DFT results

optB86b-vdW run on B1 NbC (remark: the same as its TO mode, since it is a metal in this method) finished: zone-center LO phonon frequency = 530 1/cm
r2SCAN0 run on hexagonal TbB2 (space group P6/mmm) finished: mean atomic volume = 12 Å³/atom; vs measured: volume = 12.20 Å³/atom (diffraction)
HSE06 hybrid DFT run on GdFe3(BO3)4 (space group R32) finished: polycrystalline shear modulus G = 61.3 GPa, Young's modulus (isotropic average) = 165 GPa, isotropic Poisson ratio ν = 0.348, C11 = 341 GPa, C12 = 189 GPa, C13 = 109 GPa
BLYP run on tetragonal BiOCl (space group P4/nmm) (remark: it relaxed far from the starting structure) finished: maximum phonon frequency at Γ with the non-analytical term correction = 494 1/cm
AM05 run on cubic SiB6 (space group Pm-3m) finished: length of lattice vector a = 4.110 Å; vs measured: a = 4.13 Å (diffraction)
vdW-DF2 run on α-Cr2O3 finished: μ_spin(Cr) = 2.30 μB; vs measured: ordered moment = 2.8 μB (corundum, for Cr, neutron diffraction)
vdW-DF3-opt2 run on monoclinic NiPS3 (space group C2/m) finished: mean atomic volume = 18 Å³/atom
DFT-LDA run on CeSn3 (space group Pm-3m) finished: length of lattice vector a = 4.601 Å; vs measured: a = 4.722 Å (ordered Cu3Au type)
B3LYP run on monoclinic Na2In2GeS6 (space group Cc) finished: calculated minimum direct band gap = 3.48 eV; vs measured: band gap = 3.17 eV (powder, 298 K, UV-vis diffuse reflectance)
r2SCAN+D3 run on Ba3Sr2Ti5O15 (space group C2/m) finished: optical dielectric constant = 5.87
RPA run on phenakite (Be2SiO4), geometry: r2SCAN finished: heat of formation = -3.1 eV/atom; vs measured: formation enthalpy = -2159 kJ/mol, or -3.1963 eV/atom (298 K)
HSE06+D3 run on rhombohedral Ca2N (space group R-3m) finished: C33 = 67.8 GPa, C44 = 4.5 GPa, C66 = 42.2 GPa